When monoclinic AgCuGa2Ta4 (Pm) is calculated with PET-OMat-S (machine-learned potential) (remark: without LO-TO splitting), the highest zone-center phonon frequency is 197 cm⁻¹.

When LiNbO3-type lithium metatantalate is calculated with PBEsol, the volume is 10.5 Å³ per atom. As measured, it has a volume of 10.56 Å³/atom (diffraction).